DFT results

ZnSnF$_6$ [R$\bar{3}$, No. 148] was studied in r2SCAN, where its average volume per atom equals 13.3 Å3/atom. In experiments on it, the volume is 13.55 Å³/atom (diffraction).

Within strained cells' levels (r2SCAN, without spin-orbit coupling), Bi3SbS6 [R-3m] (temperature: 900, bands: hse06, carriers: holes, doping: 19) is found to have a hole deformation potential Ξ$_h$ of 2.4 eV.

Lu$_5$Zr$_2$TiN$_8$ [R$\bar{3}$m, No. 166] was studied in r2SCAN, where its average volume per atom equals 12.4 Å3/atom.

Within r2SCAN, In$_8$Hf$_2$O$_{15}$ [C2/c, No. 15] is found to have a modulus of rigidity of 55 GPa and a Young's modulus of 148 GPa.

ScWC$_2$ [P6$_3$/mmc, No. 194] (wavelength: 633, thickness: 10) was studied in r2SCAN, from the optical spectrum, where its Drude plasma frequency equals 4.26 eV.

Cs$_3$BiTe$_3$ [P2$_1$3, No. 198] was studied in r2SCAN+rVV10, where its modulus of rigidity equals 5 GPa and its Young's modulus equals 12 GPa.

Within r2SCAN, for the best-conducting or the mean polarisation, NbMo$_2$Al [P4$_2$/mmc, No. 131] (remark: above a zero of ε1 at 0.50 eV that is too damped to count) is found to have a lowest plasmon excitation energy (polarization-averaged or polarized along the best-conducting direction) of 20.41 eV.

ordered Hg$_{0.5}$Zn$_{0.5}$Te [I$\bar{4}$2d, No. 122] was studied in r2SCAN, where its ρ$_{calc}$ equals 6.82 g/cc, its ΔE vs. competing phases equals 5 meV/atom and its cohesive energy per atom equals 1.99 eV per atom.

Within r2SCAN+U, WO$_3$ [I4$_1$md, No. 109] is found to have a ρ$_{calc}$ of 5.62 g/cc and a ΔE vs. competing phases of 35 meV/atom. Experimentally, WO3 (P21/c) has a density of 7.3 g/cm³.

Within r2SCAN, Hf$_2$B$_2$C [R$\bar{3}$m, No. 166] is found to have a ΔE$_f$ of -1.06 eV per atom.

Within r2SCAN+rVV10, TaNbTe6 [Amm2] is found to have an average volume per atom of 26.9 Å3/atom.

YAgP$_2$S$_6$ [P$\bar{3}$1c, No. 163] was studied in r2SCAN with the gap of HSE06, with independent particles, where its maximum principal long-wavelength index of refraction equals 2.52 and its oscillator energy in the single-oscillator model of refractive index dispersion equals 6.3 eV.